Simulation summary

When a sheet of NiS₅Ta₂ is calculated with HSE06, the CBM depth below vacuum is 5.5 eV.
We ran PBEsol on tetragonal CGeSi₂ [I4̄2d, tetragonal] and found that its directional harmonic mean hole mass ⟨1/mh*⟩⁻¹ is 0.840 mₑ.
When trigonal O₆PPbSb [P312, trigonal] is calculated with PBE, the volume per atom is 13 Å3/atom.
Experiment gives Sr (Fm-3m) a volume of 56.32 Å³/atom (diffraction). When Sr [C2/m] is calculated with rev-vdW-DF2, the volume per atom is 55 Å3/atom.
When Ni2OSBr2 [Pmm2] (at 3 GPa) is calculated with LDA, the total magnetic moment per atom is 0.1 μ_B/atom.
We ran LDA on In8Te3Se3S2 [Pm] (remark: doubtful: it includes the strain energy of another functional's geometry) and found that its E_form is -0.4 eV/atom.
We ran PBEsol on tetragonal BrFNa [I4/mmm, tetragonal] and found that its volumetric mass density is 3.533 g cm⁻³, its mean NN distance is 2.292 Å, its length of lattice vector a is 3.501 Å, its unit-cell edge length c is 18.69 Å and its average nearest-neighbor distance at the 5-coordinate Na site is 2.439 Å.
We ran PBEsol+D3(BJ) on monoclinic CdIn₂Se₂Te₂ [C2, monoclinic] (under uniaxial strain of +1.5% in the [100] direction) and found that its conduction-band effective mass is 0.08 mₑ.
We ran PBEsol on Zn2InAlO5 [P63/mmc] (+2% biaxial strain in the (0001) plane, other dimensions held) and found that its wavenumber of the lowest-lying optical phonon at the Brillouin zone centre (negative if imaginary) is 41.27 cm-1, its average high-frequency dielectric constant is 4.353, its long-wavelength refractive index n∞ averaged over polarisation directions is 2.086 and its birefringence Δn (ne − no) is -0.039.
We ran PBEsol on tetragonal AgCo₂Ir [P4/mmm, tetragonal] and found that its calculated energy band gap is 0.0 eV.
When cubic CrO₄Rh₂ [Fd3̄m, cubic] is calculated with PBE (remark: doubtful), the calculated energy band gap is 0.0 eV.
When tetragonal Ge₃Si₂Sn [I4̄m2, tetragonal] is calculated with r²SCAN, the conduction-band effective mass is 0.22 mₑ.
When 1T-TiTe2 [P-3m1] (-2.4% biaxial strain in the (0001) plane) is calculated with rev-vdW-DF2, the wavenumber of the lowest-lying optical phonon at the Brillouin zone centre (negative if imaginary) is 99.15 cm-1.
We ran PBE+U on orthorhombic F₆FeMgRb [Imma, orthorhombic] and found that its E_form is -3.2 eV/atom.
We ran HSE06@PBE on rhombohedral ClLi₄P [R3̄m, rhombohedral] (-4.5% (0001) biaxial strain, out-of-plane dimension fixed) and found that its calculated energy band gap is 1.4 eV.
We ran PBEsol on monoclinic Mo₃Ta₂W₂ [C2/m, monoclinic] (ε_biax = -1.6% in the (001) plane) and found that its volume per atom is 16 Å3/atom.
Measurements on CdS (P63mc) at ambient pressure find a volume of 25.12 Å³/atom (diffraction). When wurtzite CdS [P63mc] (at 2 GPa) is calculated with PBE, the volume per atom is 25 Å3/atom.
When tetragonal HfO₆Pb₂Zr [P4/mmm, tetragonal] is calculated with PBEsol, the volume per atom is 14 Å3/atom.
We ran PBE+U on orthorhombic MnO₆Rb₂Sn₂ [C222₁, orthorhombic] and found that its total magnetic moment per atom is 0.5 μ_B/atom.
In the lab, unstrained GaAs (F-43m) shows a volume of 22.59 Å³/atom (diffraction). When zinc-blende GaAs [F-43m] (+1% biaxial strain in the (001) plane) is calculated with rev-vdW-DF2, the volume per atom is 24 Å3/atom.
We ran PBEsol on monoclinic Ge₂HfO₈Si [Pm, monoclinic] and found that its volume per atom is 10 Å3/atom.
When tetragonal Hf₂O₈TiZr [I4̄, tetragonal] is calculated with PBE0, the calculated energy band gap is 5.8 eV.
When orthorhombic GePbSn₂ [Pmm2, orthorhombic] is calculated with PBE+SOC, the electronic density of states near the Fermi level (within about 0.2 eV) is 0.124 states/eV per atom.
We ran LDA on tetragonal Pb₂S₂TeZn [I4mm, tetragonal] (at a pressure of 3 GPa) and found that its electronic density of states near the Fermi level (within about 0.2 eV) is 0.206 states/eV per atom.
When Li5Cl4Br [I4/mmm] (at 16 GPa) is calculated with PBEsol, the conduction-band effective mass is 0.39 mₑ.
When AgFeC2O6 [R-3] (-1% uniaxial strain along [0001]) is calculated with PBE0 (remark: not the ground state), the calculated energy band gap is 3.1 eV.
When rhombohedral Cd₂Te₅Zn₃ [R3m, rhombohedral] is calculated with SevenNet-l3i5+D3(BJ) (machine-learned potential), the wavenumber of the lowest-lying optical phonon at the Brillouin zone centre (negative if imaginary) is 21.87 cm-1.
When tetragonal AgIO₄ [I4̄2m, tetragonal] is calculated with revPBE+D3(BJ), the elastic tensor component C33 is 41.87 GPa, the elastic tensor component C44 is 8.77 GPa and the VRH Poisson's ratio is 0.407.
We ran PW91 on tetragonal HfN₂Zr [P4/mmm, tetragonal] and found that its E_form is -1.8 eV/atom.
When NiO [P4/nmm] is calculated with LDA (VWN), the electronic density of states near the Fermi level (within about 0.4 eV) is 0.904 states/eV per atom.
In experiments on Al (Fm-3m), the bulk modulus is 70 GPa. We ran PBE on Al [Fm-3m] and found that its B0 is 78 GPa.
When Se (metallic, P3121) is measured, the density is 4.79 g/cm³ (298 K). When monoclinic Se [C2/m, monoclinic] is calculated with r²SCAN, the length of lattice vector a is 6.947 Å, the b-axis lattice constant is 3.815 Å, the unit-cell edge length c is 5.199 Å, the volumetric mass density is 5.716 g cm⁻³, the mean NN distance is 2.641 Å and the angle β between the conventional lattice vectors a and c is 92.61 degrees.